Crystal; Space group; System; Method; Remark; Result; expt.
NbTaTe₈; P422; -; PET-OMat-S (machine-learned potential); -; formation energy -0.30 eV/atom; -
Co₃Ge₂Ni₃Si₂; Cm; -; PET-OMat-S (machine-learned potential); -; formation energy -0.28 eV/atom; -
C8H2Cl4O4; C2/m; at 4.5 GPa; HSE06+D3; -; volume 12.0 Å³/atom; -
Au₄BiHf₄Sb₃; Fmm2; -; HSE06+D3(BJ); -; theoretical band gap 0.00 eV; -
ZrFeCo4; F-43m; -; DFT (r2SCAN); -; volume 12.7 Å³/atom; -
Cd5ZnSSe5; P3m1; -; hybrid DFT (HSE06); -; volume 27.5 Å³/atom; -
In₄NP₂Sb; P3m1; 20% unlike-species pairs, P3m1 ordering; MS-PBEl; -; density of states within about 0.4 eV of the Fermi level 0.127 states/eV per atom; -
TiSn3SSe7; Pm; -; r2SCAN+D3(BJ); -; volume 24.9 Å³/atom; -
LaMoN3; P21/m; -1% biaxial strain in the (001) plane; DFT (r2SCAN); doubtful; hole mass (harmonic mean over directions) 1.452 m_e; -
MgMnSe2; P-4m2; +2% biaxial strain in the (001) plane, other dimensions held; TASK; doubtful; electron effective mass 0.21 m_e; -
C₅Si₃W₂; Imm2; -; MACE-MPA-0 (machine-learned potential); -; bulk modulus 198 GPa; -
CsPSr; P4/nmm; -; DFT (r2SCAN); -; formation energy -0.91 eV/atom; -
AlSr₆Zn; Cmmm; -; DFT (PBEsol); -; volume 40.1 Å³/atom; -
tin(II) telluride; Pnma; -; DFT (r2SCAN); -; "median energy of the optical transitions 2.481 eV; energy relative to the NiAs type structure -54.46 meV/atom"; -
YMnC2; Cmcm; spins parallel; DFT (PBEsol); -; volume 11.7 Å³/atom; -
Br₂HgMn; C2/m; -; PBEsol+DMFT; -; "largest lasting moment of a d shell in the paramagnet 4.854 μB; largest instantaneous moment of a d shell 4.868 μB"; -
Pd2Se3; R-3m; at 3 GPa; DFT-LDA; -; theoretical band gap 0.00 eV; -
AsBiK₆; P6̄m2; (101̄0) in-plane biaxial strain of -1%; SCAN+rVV10; -; volume 39.8 Å³/atom; -
Pt₆SnTa; P4/mmm; -; optB88-vdW; -; density of states within about 0.2 eV of the Fermi level 0.567 states/eV per atom; -
Bi₂In; P6/mmm; -; PBEsol+SOC; -; volume 30.5 Å³/atom; -
C₄Cl₄S₃; P1̄; at a pressure of 3 GPa; r2SCAN+D3(BJ); -; volume 17.7 Å³/atom; C4Cl4S3 (P-1) at ambient pressure: volume 21.18 Å³/atom (180 K, diffraction)
HfSe₆Sn₂; C2/m; -; r2SCAN+rVV10; -; formation energy -0.77 eV/atom; -
Ta2CrFe; P42/mmc; -; MACE-MPA-0 (machine-learned potential); -; "transverse speed of sound in a polycrystal 2.810 km/s; elastic Debye temperature 383.4 K"; -
Sn5S2SeTe2; I4mm; -; evGW0@r2SCAN; doubtful; onset of strong absorption (10 per μm) 0.568 eV; -
Cu₂Ni₇; P3̄1m; at a pressure of 4 GPa; DFT (PBEsol); -; "lattice constant a 4.237 Å; lattice constant c 6.005 Å; density 9.567 g/cm³; mean distance to the nearest neighbour 2.431 Å; shortest distance from Ni to its first shell of neighbours 2.424 Å; longest distance from Ni to its first shell of neighbours 2.463 Å"; -
Fe₇Ni; I4/mmm; -; DFT-LDA; -; magnetic moment 1.90 μB/atom; -
AlGa₄InO₁₂Sc₂; C2; +2% [100] uniaxial strain; DFT (PBEsol); doubtful; hole mass (harmonic mean over directions) 2.331 m_e; -
FeCo4Pt; P6/mmm; +3% shear strain between [0001] and [11-20]; r2SCAN+rVV10; -; "spin polarisation near the Fermi level -64.35 %; largest spin moment on one atom 3.051 μB; energy relative to the unstrained cell 0.604 meV/atom; shear stress 0.359 GPa"; -
D022 Pd₃Ta; -; -; DFT-LDA; -; "density of states within about 0.2 eV of the Fermi level 0.374 states/eV per atom; mean Fermi velocity 5.202 10⁵ m/s"; -
CdMg₂O₄Zn; P3m1; (0001) in-plane biaxial strain of +2.4%; DFT (PBEsol); doubtful; static dielectric constant 8.9; -
Bi₂S₂Te; R3m; -; rev-vdW-DF2; -; "shear modulus (Hill average) 21.71 GPa; Young's modulus (Hill average) 54.01 GPa; elastic constant C11 85.40 GPa; elastic constant C12 23.17 GPa; elastic constant C13 21.52 GPa"; -
C₆H₈N₂O₂; P2₁/c; -; DD-RSH-CAM; -; theoretical band gap 4.77 eV; -